Computed values

compound & space group & system & measured & theory & remark & result \\
\hline
ZnAu$_{2}$CaSr & Imm2 & [001] axis strained uniaxially by +2% & - & r2SCAN+SOC & - & volume 25 Å³ per atom \\
Co$_{2}$N & Pnnm & +1.6% equibiaxial strain in (001) & - & PET-OMAD-S (machine-learned potential) & - & energy relative to the unstrained cell 5.352 meV/atom; mean in-plane stress, positive in tension 5.992 GPa \\
wurtzite InAs & P6$_{3}$mc & uniaxial [0001] strain of +1.6%, laterally clamped & InAs (P63mc): highest zone-centre phonon = 217.2 cm⁻¹ (nanostructure, 78 K, Raman scattering) & PET-MAD-S 1.6+D3(BJ) (machine-learned potential) & without LO-TO splitting & highest zone-center phonon frequency 210 cm⁻¹ \\
AuV & P4/nmm & - & - & PBEsol & - & net magnetic moment 0.2 μB per atom \\
AlB$_{2}$N$_{3}$ & I$\bar{4}$m2 & at 12 GPa & - & PET-MAD-S 1.6 (machine-learned potential) & - & mean lattice thermal conductivity at 300 K 267.9 W/(m K); lattice thermal conductivity across the c axis at 300 K 309.3 W/(m K); mean lattice thermal conductivity at 300 K with a single isotope of each element 289.6 W/(m K) \\
PbZr$_{2}$Ba$_{3}$O$_{9}$ & P$\bar{3}$m1 & - & - & vdW-DF-cx & - & computed band gap 2.9 eV \\
NiIrCaP$_{2}$ & I$\bar{4}$m2 & - & - & HSE06 & - & lowest optical phonon at the zone centre (negative if imaginary) 88.34 cm⁻¹ \\
Ba$_{2}$GeO$_{4}$ & I4/mmm & - & - & rigid-ion Morse (force field) & without LO-TO splitting & highest zone-center phonon frequency 676 cm⁻¹ \\
NbTi$_{4}$HfN$_{6}$ & P4/mmm & - & - & PET-OMAD-S (machine-learned potential) & - & shear modulus (Hill average) 146.3 GPa; Young's modulus (Hill average) 368.5 GPa; elastic constant C11 446.4 GPa; elastic constant C12 219.7 GPa; elastic constant C13 102.8 GPa; elastic constant C33 550.2 GPa \\
Au$_{3}$Pt$_{2}$Y & Imm2 & - & - & r2SCAN+SOC & - & formation energy -0.6 eV per atom \\
ordered Sn$_{0.125}$Ge$_{0.125}$Si$_{0.75}$ & Pmm2 & - & - & PET-OMAD-S (machine-learned potential) & without LO-TO splitting & highest zone-center phonon frequency 474 cm⁻¹ \\
AuAgGe$_{2}$Se$_{2}$S$_{4}$ & Cm & - & - & PBEsol & doubtful: it includes the strain energy of another functional's geometry & energy of mixing from AgGeSeS2 and AuGeSeS2 in the C2/m structure -10.48 meV/atom \\
RbInS2 & I4/mcm & - & - & r2SCAN+rVV10 & - & computed band gap 2.7 eV \\
CdZn6S7 & R3m & - & - & PBEsol & - & lowest optical phonon at the zone centre (negative if imaginary) 31.87 cm⁻¹ \\
ullmannite-type BiIrTe & - & - & - & r2SCAN & without LO-TO splitting & highest zone-center phonon frequency 182 cm⁻¹ \\
antiperovskite AlGd$_{3}$C & - & -3.6% biaxial strain parallel to (001), zero out-of-plane strain & - & SevenNet-0 (machine-learned potential) & without LO-TO splitting & highest zone-center phonon frequency 519 cm⁻¹ \\